HSE06 + SOC predicts that Ga2AlAsTe3 (Cm) has a σ/τ (undoped, best-conducting axis, 600 K) of 0.0058 ×10¹⁸ per Ω m s, a σ/τ (undoped, best-conducting axis, 900 K) of 0.14 ×10¹⁸ per Ω m s, an undoped conductivity-to-relaxation-time ratio in the second most conductive principal direction at 600 K of 0.0045 ×10¹⁸ per Ω m s, an undoped conductivity-to-relaxation-time ratio in the second most conductive principal direction at 900 K of 0.10 ×10¹⁸ per Ω m s, an undoped electrical conductivity over relaxation time along the third principal axis at 600 K of 0.0018 ×10¹⁸ per Ω m s and an undoped electrical conductivity over relaxation time along the third principal axis at 900 K of 0.036 ×10¹⁸ per Ω m s.
r2SCAN + SOC gives hole carriers in monoclinic BaCaSiS4 (P2_1/m) a S at carrier concentration 1e+18 cm⁻³ and T = 300 K of 582 μV/K, a S at carrier concentration 1e+19 cm⁻³ and T = 300 K of 385 μV/K, a S at carrier concentration 1e+20 cm⁻³ and T = 300 K of 203 μV/K and a S at carrier concentration 1e+21 cm⁻³ and T = 300 K of 57 μV/K.
r2SCAN+U gives rhombohedral cesium hexafluorouranate(V) (R-3) a phonon cutoff frequency of 598 1/cm, an average phonon frequency ⟨ω⟩ of 213 1/cm, a Debye temperature from the first moment of the phonon density of states of 408 K, a largest gap in the vibrational density of states (VDOS) of 232 1/cm, a zero-point vibrational energy (ZPVE) of 39.6 meV per atom and a specific heat at constant volume at 298 K of 0.363 J/(g K).
r²SCAN gives CsAsF4 (P21) a single-crystal elastic constant C44 of 2.7 GPa, a single-crystal elastic constant C55 of 5.9 GPa, a single-crystal elastic constant C66 of 9.4 GPa, a single-crystal elastic constant C15 of 2.3 GPa, a single-crystal elastic constant C25 of -0.1 GPa and a single-crystal elastic constant C35 of 5.5 GPa.
r2SCAN+rVV10 and r2SCAN predicts that rhombohedral BiInSe3 (R3m) has a phonon frequency ω of the mode with the highest Raman intensity of 80 1/cm, a percent area of the most intense Raman band of 43, an absolute Raman efficiency of the dominant peak of 23000 ×10⁻⁹ per cm per sr, a total Raman efficiency S_tot of 53000 ×10⁻⁹ per cm per sr and an isotropic average of the electronic dielectric tensor of 12.02.
r²SCAN gives orthorhombic aluminum vanadate (Cmcm) a phonon cutoff frequency of 1060 1/cm, a frequency of the uppermost LO branch as q → 0 of 1060 1/cm, an average phonon frequency ⟨ω⟩ of 461 1/cm, a Debye temperature from the first moment of the phonon density of states of 885 K, a largest gap in the vibrational density of states (VDOS) of 47 1/cm and a zero-point vibrational energy (ZPVE) of 85.8 meV per atom.
r2SCAN+U predicts that rhombohedral lanthanum ferrite (R-3c) has a wavenumber shift per unit pressure of the highest-lying mode of 6.1 cm-1/GPa, a Grueneisen coefficient of the highest-lying vibrational mode of 1.60, a lowest mode gamma of vibrations at 50 cm-1 or higher of 0.32 and a B of 180 GPa. Experiment gives LaFeO3 (Pnma) a bulk modulus of 170 GPa (powder, 290 K, high-pressure neutron diffraction to 5.5 GPa).
HSE06 + SOC gives hole carriers in triclinic NbSe2Cl2 (P-1) a S at carrier concentration 1e+18 cm⁻³ and T = 300 K of 648 μV/K, a S at carrier concentration 1e+19 cm⁻³ and T = 300 K of 450 μV/K, a S at carrier concentration 1e+20 cm⁻³ and T = 300 K of 254 μV/K and a S at carrier concentration 1e+21 cm⁻³ and T = 300 K of 83 μV/K.
HSE06 + SOC predicts that electrons as charge carriers in B2 strontium oxide has a peak thermoelectric power factor per relaxation time at room temperature of 8.3 ×10¹⁰ W/(m K² s), a peak thermoelectric power factor per relaxation time at 600 K of 23 ×10¹⁰ W/(m K² s) and a peak thermoelectric power factor per relaxation time at 900 K of 42 ×10¹⁰ W/(m K² s).
r2SCAN + SOC gives cubic ordered In0.25Ga0.75Sb (P-43m) (remark: The undoped crystal's own electrons and holes change the coefficient by 10 μV/K or more up to 10¹⁹ per cm³ at 300 K, up to 10¹⁹ at 600 K and up to 10¹⁹ at 900 K, and the second set's often at heavier doping and lower temperature too. Those values, of which some even have their sign reversed, hang on the gap, and on giving electrons and holes the same relaxation time. r2SCAN can close a real gap) an intrinsic Seebeck coefficient at room temperature with DOS scattering of -17 μV/K, an intrinsic Seebeck coefficient at 600 K with DOS scattering of 1 μV/K and an intrinsic Seebeck coefficient at 900 K with DOS scattering of -2 μV/K.
r²SCAN gives D03 Ta3W a ρ(300 K) of 10.0 μΩ·cm.
r2SCAN+rVV10 gives orthorhombic potassium cadmium trichloride (Pnma) a 1D u_rms(K) at 298 K of 0.157 Å, a 1D u_rms(Cd) at 298 K of 0.133 Å and a 1D u_rms(Cl) at 298 K of 0.138 Å.